compound; space group; system; theory; remark; result; expt.
ZnNi2O4 spinel; -; -; GGA-PBE; -; net spin moment 0.3 Bohr magnetons per atom; -
4H-Ge; P63/mmc; -; PET-MAD-S 1.6 (machine-learned potential); -; K_0 60 GPa; Ge (Fd-3m): bulk modulus = 77.2 GPa
BaEuHg2S4; Pmc21; -; PBE+U; -; net spin moment 0.9 Bohr magnetons per atom; -
cubic CdS; F-43m; +1.5% biaxial (110) strain at constant perpendicular cell length; PBE0; -; calculated E_g 2.5 eV; unstrained CdS (sphalerite, F-43m): band gap = 2.42 eV (298 K)
InGa2AlO6; R3; +0.5% strain applied along the [1-100] axis; r²SCAN; doubtful; hole effective mass (harmonic mean over directions) 2.716 m₀; -
thortveitite-type In2Si2O7; -; +2% biaxial (001) strain at constant perpendicular cell length; GGA-PBE; -; average electron effective mass 0.32 m₀; -
Hf2ZrGe3N8; P1; -; MACE-MPA-0 (machine-learned potential); -; volume 13 Å³ per atom; -
Co4Ti4Ge7; I4/mmm; -; GGA-PBE; -; largest on-site spin moment 0.000 μ_B; -
BAlAsSb; R3m; -; WC; -; "DOS near E_F (about ±0.2 eV) 0.234 states/eV per atom; average band velocity magnitude at E_F 4.962 10⁵ m/s"; -
Mo4S3Se4Te; Cm; -1.6% strain applied along the [010] axis; r2SCAN+D3(BJ); -; volume 20 Å³ per atom; -
AlGaN2; P3m1; biaxial ε_∥ = -3%, (11-20) plane; PET-MAD-S 1.6 (machine-learned potential); -; volume 10 Å³ per atom; -
In3ScO6; R3; on the lattice of In3GaO6; HSE06; -; calculated min. direct gap 3.848 eV; -
InAg7O4; C2/m; pressure: 10 GPa; GGA-PBE; -; volume 16 Å³ per atom; -
K3Sb; P63/mmc; +2% biaxial strain in the (0001) plane, other dimensions held; GGA-PBEsol; -; lowest zone-center optical phonon frequency (negative if imaginary) 35.29 cm⁻¹; -
Mo2SSe3; -; free-standing 2D crystal, -1.5% uniaxial strain along the shortest lattice vector; GGA-PBEsol; doubtful; IP 5.3 eV; -
BiTaO4; Pbcn; -; HSE06; -; calculated E_g 4.1 eV; BiTaO4 (P-1): band gap = 3.06 eV (powder, UV-vis diffuse reflectance)
6H-CdI2; P3m1; -; PBE+D3(BJ); -; total-energy difference E − E_R3m -1.29 meV per atom; -
Hf3Zr3N4O6; Cm; +3% strain applied along the [010] axis; PET-MAD-S 1.6 (machine-learned potential); -; volume 14 Å³ per atom; -
BiOCl; -; free-standing 2D crystal; GGA-PBEsol; -; "lattice parameter a 3.843 Å; mean distance to the closest neighbouring atom 2.552 Å; vertical distance between the top and bottom atoms 5.289 Å"; -
BaB6; Pm-3m; -; r²SCAN; -; "Hill shear modulus 138.8 GPa; Young's modulus (Voigt–Reuss–Hill average) 318.0 GPa; elastic constant C11 394.8 GPa; elastic constant C12 26.69 GPa; elastic constant C44 114.8 GPa; ν_H 0.145"; Young's modulus = 385 GPa (298 K)
BaCaTi2O6; Fm-3m; +2.4% biaxial strain in the (001) plane, other dimensions held; GGA-PBEsol; -; "mean distance to the closest neighbouring atom 2.148 Å; smallest first-neighbour distance of barium 2.805 Å; distance from Ba to its farthest first-shell neighbor 2.838 Å"; -
Ruddlesden-Popper Sr2SnO4; I4/mmm; -; CHGNet 0.3.0 (machine-learned potential); -; volume 15 Å³ per atom; -
TaNb2C3; Immm; -2.25% strain applied along the [001] axis; GGA-PBEsol; -; volume 11 Å³ per atom; -
YScSi2O7; C2/c; ordered C2 structure with 33% unlike-atom pairs; GGA-PBEsol; -; "ρ 3.721 g cm⁻³; mean distance to the closest neighbouring atom 1.729 Å; lattice parameter a 10.29 Å; cell parameter along the b axis 8.767 Å; cell parameter along the c axis 6.688 Å; ∠(a, c) of the conventional cell 116.7 degrees"; -
Mn3Ir20B6; Fm-3m; -; GGA-PBE; -; formation energy per atom -0.1 eV/atom; -
perite (PbBiO2Cl); -; biaxial ε_∥ = -2%, (100) plane; PET-OMat-S+D3(BJ) (machine-learned potential); -; volume 19 Å³ per atom; unstrained PbBiO2Cl (Cmcm): volume = 19.49 Å³/atom (diffraction)
SnGeTe2; Cm; -; GGA-PBE; -; "lattice parameter a 7.803 Å; cell parameter along the b axis 4.370 Å; cell parameter along the c axis 7.595 Å; ρ 6.054 g cm⁻³; mean distance to the closest neighbouring atom 2.927 Å; ∠(a, c) of the conventional cell 109.0 degrees"; -
TaMoN2; C2/m; -1.6% uniaxial strain along [010]; GGA-PBEsol; -; DOS near E_F (about ±0.4 eV) 0.379 states/eV per atom; -
TlInNP; R3m; at 1.5 GPa; GGA-PBEsol; -; calculated E_g 0.0 eV; -
GeF2; P212121; -3% biaxial strain in the (100) plane; LDA; -; "hole effective mass (harmonic mean over directions) 2.516 m₀; E(ε) − E(0) 3.287 meV per atom; average in-plane stress (tensile positive) -1.131 GPa"; -
Sn2Pb3CGe4; Imm2; -; PET-OMAD-S (machine-learned potential); -; lowest zone-center optical phonon frequency (negative if imaginary) 22.32 cm⁻¹; -
IrNi7Si8; Cm; biaxial ε_∥ = +3%, (001) plane; GGA-PBE; -; DOS near E_F (about ±0.4 eV) 0.275 states/eV per atom; -